First-principles data

RbKZn₂F₆ (rubidium potassium zinc fluoride) [Fm3̄m, cubic] by PET-MAD-S 1.6 (machine-learned potential) → heat of formation -2.85 eV per atom
Be₃Ni intermetallic [I4/mmm, tetragonal] by DFT-PBEsol → mean density of states in a window of roughly ±0.2 eV centred on E_F 0.248 states/eV per atom, average Fermi velocity 6.778 10⁵ m/s
Hf₃SSe₅ [Cm, monoclinic], two-dimensional structure, 1 monolayer by PET-OMat-S+D3(BJ) (machine-learned potential) → cleavage energy 0.41 J/m²
AuCuSn₈ intermetallic [C222, orthorhombic] by PW91 → mean density of states in a window of roughly ±0.2 eV centred on E_F 0.447 states/eV per atom
1T-TiSSe [P3m1, trigonal], two-dimensional structure, 1 monolayer by DFT-PBEsol (remark: doubtful: it includes the strain energy of another functional's geometry) → cleavage energy 0.10 J/m²
ordered Ge₀.₃₇₅Si₀.₆₂₅ [Pm, monoclinic] by DFT-PBE → lattice constant a 6.822 Å, unit-cell edge length b 3.949 Å, length of lattice vector c 6.827 Å
PtPdSi₂ (platinum palladium silicide) [Pmn2₁, orthorhombic], (100) facet, 7.1 Å thick film by DFT-PBE → E_vac − E_F 4.84 eV
Ba₂ZrSnO₆ (barium zirconium tin oxide) [P4/mmm, tetragonal] by DFT-PBEsol → calculated largest gap near E_F 1.962 eV, calculated energy gap between occupied and unoccupied states 1.962 eV [experiment: BaZr0.5Sn0.5O3 (alloy, Pm-3m): band gap 4.2 eV (UV-vis diffuse reflectance at room temperature)]
YScSi₂O₇ [C2, monoclinic] by DFT (LDA) → calculated largest gap near E_F 4.585 eV, calculated energy gap between occupied and unoccupied states 4.585 eV
CaCuP (calcium copper phosphide) [P6₃/mmc, hexagonal] by rev-vdW-DF2 (remark: doubtful) → mean density of states in a window of roughly ±0.2 eV centred on E_F 0.081 states/eV per atom
kieserite-type MgH₂SeO₅, neutral Se-on-Mg antisite, 36-atom cell, chemical potentials of the pure elements by MACE-MPA-0 (machine-learned potential) → defect formation enthalpy ΔH_f 7.63 eV
antifluorite K₂ReCl₆ [Fm3̄m, cubic] by SevenNet-0 (machine-learned potential) (remark: not the ground state) → atomic volume 28.6 Å³/atom [experiment: volume 26.64 Å³/atom (diffraction)]
K2Se3 [Cmc21] by DFT (LDA) → lattice constant a 7.350 Å, unit-cell edge length b 10.15 Å, length of lattice vector c 7.242 Å, density 3.873 g cm⁻³, average nearest-neighbor distance 2.733 Å, separation of the closest pair of atoms 2.421 Å [experiment: a = 7.692, b = 10.408, c = 7.717 Å (diffraction, on the paper's own axes), density 3.31 g/cm³ (directly measured, not X-ray density)]
SnGe [P63mc] by vdW-DF-cx → calculated energy gap between occupied and unoccupied states 0.000 eV
Cd₄Mg₂S₃Se₃ [P3̄m1, trigonal], As-on-S substitution (next to 6 Mg), 1 out of 9 by DFT-PBE (remark: doubtful) → mean density of states in a window of roughly ±0.4 eV centred on E_F 0.182 states/eV per atom
hexagonal close-packed Re(112̄0), 5.5 Å thick film by DFT-PBE → E_vac − E_F 4.64 eV [experiment: work function 5.08 eV (single crystal, (11-20) face, clean surface, field emission)]
ordered CsBr₀.₅I₀.₅ [P4/mmm, tetragonal] by PBE+SOC → effective mass of electrons 0.30 m0
Pt₂Ni₂SiGe₃ [I4mm, tetragonal] by DFT-PBE → calculated bandgap 0.00 eV
ordered Ga₀.₅Al₀.₅Sb [R3m, rhombohedral], Ge-on-Sb substitution (next to 3 Al and 1 Ga), 1 out of 14 by DFT-PBE → lattice constant a 4.370 Å, length of lattice vector c 21.47 Å, average bond length at the dopant site (4 nearest neighbors) 2.489 Å, relative change in volume per atom -1.673 %
Ga2AlAs2Sb [Cm] by DFT (LDA) (remark: doubtful: the gap is so narrow that the bands may be inverted) → directionally averaged hole effective mass (harmonic mean) 0.045 m0
Nb₂O₅ (niobium oxide), neutral Nb vacancy defect (5-fold site) in a sheet, 28-atom host supercell by DFT-PBEsol (remark: doubtful) → electron affinity (EA) 8.98 eV
CdCl₂ (cadmium chloride) [R3̄m, rhombohedral], two-dimensional structure, layer count 3 by rev-vdW-DF2 → cleavage energy 0.20 J/m²
geikielite (MgTiO₃) [R3̄, rhombohedral] by LDA+U → calculated largest gap near E_F 3.911 eV, calculated energy gap between occupied and unoccupied states 3.911 eV [experiment: band gap 3.7 eV (298 K)]
Ga₂AlN₃ (gallium aluminum nitride) [P3m1, trigonal], (112̄0) facet, 6.4 Å thick film by WC → electron affinity (EA) 3.90 eV
Hf₃CN₂ [I4/mmm, tetragonal], neutral O interstitial defect, 30-atom cell, chemical potentials of the pure elements by PW91 (remark: doubtful: it includes the strain energy of another functional's geometry) → defect formation enthalpy ΔH_f 0.23 eV
MnP-type PdGe [Pnma], (010) surface, 5.4 Å film by DFT-r2SCAN (remark: doubtful: it includes the strain energy of another functional's geometry) → surface energy σ 1.20 J/m²
Si₃CGe₂(112̄0) [P3m1, trigonal], 5.5 Å thick film by DFT-PBEsol → average nearest-neighbor distance 2.157 Å, film thickness (nucleus to nucleus) 4.751 Å, separation of the closest pair of atoms 1.838 Å
V₃CrTe₆ (vanadium chromium telluride) [R3̄, rhombohedral] by revPBE (remark: doubtful: it includes the strain energy of another functional's geometry) → energy of mixing ΔE_mix (reference states: V₂Te₃ and Cr₂Te₃, both in space group R3̄) -3.755 meV per atom
FeB-type HfSi(100), 13.8 Å thick film by DFT-PBEsol → E_vac − E_F 2.48 eV
bcc Fe [Im-3m] by DFT-PBE → lattice constant a 2.829 Å, density 8.189 g cm⁻³, average nearest-neighbor distance 2.450 Å, average bond length from Fe to its 8 closest atoms 2.450 Å [experiment: a = 2.87 Å (approximate), density 7.86 g/cm³ (pure)]
ordered Ta₀.₅Nb₀.₅C [P3m1, trigonal] by DFT-PBEsol → lattice constant a 3.143 Å, length of lattice vector c 15.38 Å
ordered AlAs₀.₇₅P₀.₂₅ [P4̄3m, cubic] by GFN1-xTB (tight binding) → atomic volume 21.5 Å³/atom